## InGaP$_{2}$ (space group Cm, No. 8)
DFT (PBEsol) results
remark: without LO-TO splitting
highest Γ-point phonon frequency: 352 1/cm
observed: InGaP2 (alloy, F-43m): highest zone-centre phonon 372 cm⁻¹ (infrared transmission)

## Ga$_{4}$AlN$_{2}$As$_{3}$ (space group R3m, No. 160)
DFT (PBEsol) results
lowest optical-branch frequency at the BZ center (negative for an imaginary mode): 44.31 1/cm

## Cd$_{3}$HgTe$_{4}$ (space group R3m, No. 160), ε_[1$\bar{1}$00] = +0.75%, uniaxial
DFT (PBEsol) results
volume: 34.3 A^3/atom

## Pt$_{5}$In (space group P$\bar{6}$2m, No. 189), under biaxial strain of +0.8% in the (0001) plane
PET-OMat-S (machine-learned potential) results
remark: without LO-TO splitting
highest Γ-point phonon frequency: 177 1/cm

## Ga$_{2}$AlBP$_{4}$ (space group Amm2, No. 38), ε_[010] = -3%, uniaxial
DFT-LDA results
E$_{strained}$ − E$_{unstrained}$: 8.779 meV atom⁻¹
σ$_{uniaxial}$ (tensile > 0): -5.310 GPa

## ZnAlPSe (space group R3m, No. 160)
DFT (PBEsol) results
remark: without LO-TO splitting
highest Γ-point phonon frequency: 436 1/cm

## LuCo$_{2}$Ge$_{2}$ (space group Fmmm, No. 69)
DFT (r2SCAN) results
volume: 15.0 A^3/atom

## AlInTe$_{2}$ (space group P4/mmm, No. 123)
OFR2 results
N(E) within ~0.4 eV of E$_{F}$: 0.388 states/eV per atom
ΔE$_{mix}$ vs. Fm$\bar{3}$m InTe and Fm$\bar{3}$m AlTe: 36.05 meV atom⁻¹

## Ca$_{4}$Cd$_{4}$SiGe$_{3}$ (space group I4mm, No. 107)
DFT (PBEsol) results
lowest optical-branch frequency at the BZ center (negative for an imaginary mode): 76.64 1/cm

## V3Cr (space group Immm)
MACE-MPA-0 (machine-learned potential) results
volume: 12.8 A^3/atom

## SnGe4Si7 (space group P3m1)
DFT (PBEsol) results
remark: without LO-TO splitting
highest Γ-point phonon frequency: 466 1/cm

## monoclinic Cu2CoSiS4 (space group Pc)
DFT (PBEsol) results
remark: not the ground state
magnetic moment: 0.37 Bohr magnetons per atom

## NbRu$_{2}$Zn (space group Fm$\bar{3}$m, No. 225), under an applied pressure of 10 GPa
HISS results
volume: 13.8 A^3/atom

## CaHfSb$_{2}$ (space group Cm, No. 8)
DFT (PBEsol) results
volume: 27.3 A^3/atom

## Pb$_{5}$S$_{4}$Te (space group R$\bar{3}$m, No. 166), under biaxial strain of +1% in the (11$\bar{2}$0) plane
DFT (r2SCAN) results
remark: without LO-TO splitting
highest Γ-point phonon frequency: 226 1/cm

## Zn$_{5}$NiO$_{6}$ (space group C2/m, No. 12)
DFT (r2SCAN) results
volume: 9.6 A^3/atom

## In$_{2}$Ga$_{2}$BNP$_{4}$ (space group Cm, No. 8)
PET-OMAD-S (machine-learned potential) results
compression modulus: 90 GPa

## Co$_{5}$Si (space group Amm2, No. 38)
N12 results
N(E) within ~0.4 eV of E$_{F}$: 1.336 states/eV per atom
spin polarization near the Fermi level: -42.88 %
maximum spin magnetic moment on a single atom: 1.211 Bohr magnetons

## HfV$_{5}$ (space group Cmmm, No. 65)
PET-OMat-S (machine-learned potential) results
lowest optical-branch frequency at the BZ center (negative for an imaginary mode): 85.62 1/cm

## SrCaHgP$_{2}$ (space group Cmc2$_{1}$, No. 36)
r2SCAN+D3(BJ) results
remark: doubtful: it includes the strain energy of another functional's geometry
formation energy: -1.05 eV per atom

## Cd2SSe (space group I41/amd), at 2 GPa
hybrid DFT (HSE06) results
calculated VBM–CBM gap: 0.65 eV

## Ba2SnGe (space group Amm2), +2.25% biaxial strain in the (001) plane
DFT (r2SCAN) results
calculated VBM–CBM gap: 0.00 eV

## W2Ru3Ir3 (space group P-6m2)
DFT-LDA results
N(E) within ~0.2 eV of E$_{F}$: 0.497 states/eV per atom

## BaAu2TiTe4 (space group I222)
DFT (PBEsol) results
remark: without LO-TO splitting
highest Γ-point phonon frequency: 278 1/cm

## AgHg$_{2}$GaS$_{4}$ (space group I$\bar{4}$2m, No. 121), under biaxial strain of +2% in the (001) plane
HISS+SOC results
remark: without LO-TO splitting
highest Γ-point phonon frequency: 351 1/cm

## YPt2Ga3 (space group P6/mmm)
DFT (PBEsol) results
lowest optical-branch frequency at the BZ center (negative for an imaginary mode): -30.59 1/cm

## MnFe2Sn (space group Fm-3m)
hybrid DFT (HSE06) results
remark: not the ground state; doubtful
lowest optical-branch frequency at the BZ center (negative for an imaginary mode): -304.3 1/cm

## K$_{2}$YBiTe$_{4}$ (space group P2/m, No. 10)
DFT (PBEsol) results
remark: without LO-TO splitting
highest Γ-point phonon frequency: 165 1/cm

## NiCoS$_{2}$ (space group P$\bar{4}$m2, No. 115), ε_[100] = +1%, uniaxial
r2SCAN+rVV10 results
magnetic moment: 0.00 Bohr magnetons per atom

## BaSr3Ni4Si4 (space group I4mm), at 4 GPa
HSEsol+SOC results
calculated VBM–CBM gap: 0.00 eV

## CuAl2-type In$_{2}$Cu (space group I4/mcm, No. 140)
SCAN results
remark: doubtful: it includes the strain energy of another functional's geometry
formation energy: -0.03 eV per atom

## NSe (space group C2/c)
MS1 results
calculated VBM–CBM gap: 2.10 eV